Task: estimate the PBE result for AgCu3O2 in R-3m.
Answer: mean atomic volume 15.0 Å^3/atom

Task: estimate the PBEsol result for Cu2MnSn in Ama2 (+0.5% uniaxial strain along [100]) (remark: not the ground state).
Answer: magnetic moment per atom 0.67 μB/atom
Experimentally, unstrained Cu2MnSn (Fm-3m) has a net moment of 1.03 μB/atom.

Q: What does LDA give for WMoAl$_{10}$ in P312, trigonal (at 16 GPa)?
A: The mean atomic volume is 13.5 Å^3/atom.

Task: estimate the AM05 result for Hg2STe in R3m.
Answer: mean density of states in a window of roughly ±0.2 eV centred on E$_{F}$ 0.081 states/eV per atom

Q: What does GW (G0W0 from LDA) give for rubidium iodide (RbI) in Fm$\bar{3}$m, cubic (on the lattice of RbBr)?
A: The calculated band gap E$_{g}$ is 6.19 eV.
When unstrained RbI (rocksalt, Fm-3m) is measured, the band gap is 6.0 eV (80 K, direct, Γ15(3/2)-Γ1 interband threshold, optical absorption).

Task: estimate the PBE+D3(BJ) result for InGa$_{3}$Se$_{4}$ in Cm, monoclinic (+1.5% uniaxial strain along [100]).
Answer: mean atomic volume 26.0 Å^3/atom

Task: estimate the HSE06@PBE result for Sn$_{2}$GeSiO$_{8}$ in Cmmm, orthorhombic.
Answer: calculated lowest direct band-gap energy E$_{dir}$ 2.884 eV

Q: What does TPSS give for MgCdZn2S4 in Amm2 (+1.2% biaxial strain in the (010) plane)?
A: The calculated band gap E$_{g}$ is 2.04 eV.